DFT results

crystal; space group; case; measured; theory; result
CuMn2InTe4; I-42m; transition: Néel; -; r2SCAN+rVV10 fit to orders, mean field; mean-field Néel temperature by the fit to orders 267 K
BiTaO4; Cmc21; -; "BiTaO4 (phase not stated): density = 9.149 g/cm³ (from XRD lattice parameters); BiTaO4 (P-1): band gap = 3.06 eV (powder, UV-vis diffuse reflectance)"; r2SCANh; "computed least direct gap 4.30 eV; density 9.11 g/cm³; energy above competing phases 25 meV/atom"
Cr2VWO8; C2/m; transition: Curie; -; r2SCAN+U fit to orders, mean field; mean-field Curie temperature by the fit to orders 149 K
MnCu4Sn; F-43m; -; -; r2SCAN; magnetic moment 0.00 μB per atom
Na2MnH2O; Cc; -; -; r2SCAN; "largest altermagnetic splitting 0.53 eV; mean altermagnetic splitting 0.111 eV; lead of the best altermagnetic order over the best other 13.7 meV per magnetic atom"
SrZn2N2; Pnma; -; SrZn2N2 (P-3m1): band gap = 1.6 eV (powder); r2SCAN; computed band gap 0.95 eV
BaGe2S4; C2; -; -; r2SCAN; "density 3.75 g/cm³; energy above competing phases 71 meV/atom; cohesive energy 4.06 eV/atom"
CoGeF8; P21/c; -; -; r2SCAN+U; "swelling on filling with Li 3.1 %; mean voltage on filling with Li 6.11 V; mean binding energy of Li in the voids 6.11 eV per atom; energy above rivals once filled with Li 97 meV per atom; mean voltage of filling it with Li 6.11 V"
monoclinic TlInS2; -; -; electronic permittivity = 6.55 (in the basal plane, 300 K, Wemple-DiDomenico fit to the visible and near-infrared index); r2SCAN; electronic permittivity by r2SCAN 6.19
CaMgSc2O5; Cmcm; -; -; PBE; volume 11.6 Å³ per atom
TiWP; Pnma; -; -; PBEsol; magnetic moment 0.00 μB per atom
TlIn2AlF6; I4/mmm; -; -; HSE06; computed band gap 2.50 eV
LuMn2; Cmcm; -; -; r2SCAN; "density 8.36 g/cm³; energy above competing phases 17 meV/atom; cohesive energy 3.70 eV/atom; states at Fermi level 0.74 per eV per atom"
Pb2O3; R-3c; gap: HSE06, wavelength: 589, thickness: 500; -; an independent-particle absorption spectrum (r2SCAN, shifted to HSE06's gap); Abbe number 8.4
Ba3La4Bi6; R3; -; -; PBE; formation energy -0.89 eV per atom
YPO4; Cmcm; -; YPO4 (I41/amd): volume = 11.90 Å³/atom (diffraction); r2SCAN; volume 12.1 Å³ per atom
TlCuSb2Te4; Cmc21; -; -; r2SCAN+rVV10; "density 6.80 g/cm³; cohesive energy 2.90 eV/atom"
Cs2RbAg3Sb2; R-3m; -; -; HSE06 with spin-orbit coupling; "excess of the least direct gap over the band gap by HSE06 with spin-orbit coupling 0.24 eV; narrowing of HSE06's band gap by spin-orbit coupling 0.03 eV"
Sc2RhAl3; R-3m; -; -; r2SCAN; magnetic moment 0.00 μB per atom
Y2Fe17C3; R-3m; -; -; r2SCAN; computed band gap 0.00 eV
Li2Cd2O3; C2/m; -; -; GW (G₀W₀@r2SCAN); computed band gap 1.91 eV
Na2CuP; Cmcm; -; -; r2SCAN's harmonic phonons; "zero-point shift of the gap at a fixed lattice, with r2SCAN's phonons -50 meV; shift of the gap at 300 K at a fixed lattice, with r2SCAN's phonons -72 meV"
Tl4BaSnTe4; P2/m; -; -; r2SCAN+rVV10; "shear modulus 15 GPa; Young's modulus 38 GPa"
SiBPO6; P1; start: r²SCAN; -; G₀W₀@r2SCAN; "least direct gap by G0W0 from r2SCAN 10.19 eV; excess of the least direct gap over the band gap by G0W0 from r2SCAN 0.13 eV"